DFT results

crystal  space group  system  functional  remark  result  experiment
hcp lead  -  -  PBEsol  -  volume 29.6 Å³/atom  volume = 29.31 Å³/atom (diffraction)
osmium diantimonide  Pnnm  -  PET-MAD-S 1.6 (machine-learned potential)  without LO-TO splitting  top optical phonon 227 cm-1  -
CsScHf2O6  P4/mmm  on the lattice of CsYHf2O6  SCAN  -  computed band gap 2.05 eV  -
orthorhombic potassium niobate  -  -  MACE-MPA-0 (machine-learned potential)  -  energy of formation -2.60 eV/atom  formation enthalpy = -1336 kJ/mol (orthorhombic perovskite, powder, 298 K, oxide melt solution calorimetry with thermochemical cycle)
Mg2SnGeO6  R3  -  PBE+D3  doubtful: it includes the strain energy of another functional's geometry  energy of formation -2.17 eV/atom  -
InCu3O2  Cmce  -  SevenNet-0 (machine-learned potential)  -  energy of formation -0.51 eV/atom  -
Ta3VO10  Pm  -  r²SCAN  -  hole mass (harmonic mean over directions) 2.941 m_e  -
alpha-chromium  -  -  LDA  doubtful  density of states within about 0.2 eV of the Fermi level 0.690 states/eV per atom; mean Fermi velocity 5.549 10⁵ m/s; shear modulus (Hill average) 137.2 GPa; Young's modulus (Hill average) 357.4 GPa; elastic constant C11 567.4 GPa; elastic constant C12 167.5 GPa  shear modulus = 115 GPa (handbook value), Young's modulus = 268 GPa, C11 = 350 GPa (single crystal, 293 K), C12 = 67.8 GPa (single crystal, 293 K)
iron  Fm-3m  -  PET-OMat-S (machine-learned potential)  -  longitudinal speed of sound in a polycrystal 5.165 km/s; transverse speed of sound in a polycrystal 3.330 km/s; elastic Debye temperature 499.7 K  Fe (Im-3m): transverse speed of sound = 3.24 km/s (polycrystal, 295 K); Fe (bcc, Im-3m): longitudinal speed of sound = 5912 m/s, or 5.912 km/s (polycrystal); Fe (phase not stated): Debye temperature = 453 K (32 to 95 K, calorimetric, fit over the temperature range)
HfV3O8  Immm  -  PBE  -  energy of formation -2.56 eV/atom  -
CuGe3Te4  Cmmm  at a pressure of 8 GPa  PBE  -  volume 22.4 Å³/atom  -
Si2CGe  Pm  at 3 GPa  SCAN  -  density of states within about 0.2 eV of the Fermi level 0.057 states/eV per atom  -
AlB3N4  P-43m  +4.5% uniaxial strain along [111]  PBEsol+D3(BJ)  -  volume 7.1 Å³/atom  -
ZrWN2  P4/mmm  at 3 GPa  PET-OMat-S (machine-learned potential)  -  volume 11.0 Å³/atom  -
GaAlNAs  P3m1  +1.5% axial strain along [0001] at fixed cross-section  AM05  -  density of states within about 0.2 eV of the Fermi level 0.109 states/eV per atom  -
AgTlSe2  I-4m2  lattice parameters set to AgTlTe2 values  r²SCAN  -  density of states within about 0.2 eV of the Fermi level 0.603 states/eV per atom; mean Fermi velocity 4.903 10⁵ m/s  -
Ge3Si5C4  Pm  biaxially strained by -0.8% in the (100) plane  r²SCAN  -  lattice constant a 4.904 Å; lattice constant b 2.977 Å; lattice constant c 11.09 Å; density 4.172 g/cm³; mean distance to the nearest neighbour 1.926 Å; shortest distance from Si to its first shell of neighbours 1.834 Å  -
SnSi11  Cm  -  GFN1-xTB (tight binding)  -  hole mass (harmonic mean over directions) 0.255 m_e; shear modulus (Hill average) 42.58 GPa; Young's modulus (Hill average) 109.0 GPa; Poisson's ratio (Hill average) 0.280; Vickers hardness (empirical estimate) 6.430 GPa  -
GST124  I-4m2  -  PBEsol  -  volume 30.5 Å³/atom  -
Sn3GeO8  Immm  +2.25% [010]/[100] shear strain  PET-OMat-S (machine-learned potential)  -  energy relative to the unstrained cell 1.969 meV/atom; shear stress 2.331 GPa  -
bismuth telluride  -  two-dimensional (2D) nanosheet, biaxially strained in plane by +1%  PBE+D3  -  electron affinity 4.61 eV  -
FeCoNi6  P4/mmm  -  SevenNet-l3i5 (machine-learned potential)  -  shear modulus (Hill average) 84.89 GPa; Young's modulus (Hill average) 223.4 GPa; elastic constant C11 270.1 GPa; elastic constant C12 166.7 GPa; elastic constant C13 171.3 GPa; elastic constant C33 259.6 GPa  -
Ga3PAs2  I-4m2  lattice parameters set to In3PAs2 values  PBE  -  bulk modulus 17 GPa  -
Pb2HfTiO6  Amm2  -  r²SCAN  -  hole mass (harmonic mean over directions) 0.542 m_e  -